- tetragonal lutetium tantalate (LuTaO4) [P-4m2]: HSE06@PBE computed smallest direct gap 5.013 eV
- orthorhombic TiMoCSn [Pmm2]: PET-OMAD-S (machine-learned potential) lowest optical phonon at the zone centre (negative if imaginary) -101.4 cm⁻¹
- rhombohedral BiSb3SeTe5 [R3m], +1.5% shear strain between [100] and [010]: PBE+D4 (remark: doubtful: the gap is so narrow that the bands may be crossed or inverted) computed band gap 0.07 eV
- rocksalt sodium fluoride [Fm-3m], +2% biaxial strain in the (111) plane: PBE volume 13.3 Å³/atom; vs measured: unstrained NaF (Fm-3m): volume 12.49 Å³/atom (341 K, diffraction)
- MgZnO2 [P-3m1], -1.2% uniaxial strain along [11-20]: HSE06@PBE computed band gap 3.77 eV; vs measured: MgZnO2 (alloy, P63mc): band gap 4.5 eV (film)
- Hf3InN4 [Pm-3m]: PBE (remark: without LO-TO splitting) top optical phonon 447 cm-1
- ZnSnO3 [R32], at 2.5 GPa: r2SCAN hole mass (harmonic mean over directions) 1.678 m_e
- Ta2WMoP4 [Pmm2], +1% uniaxial strain along [100]: r2SCAN computed band gap 0.00 eV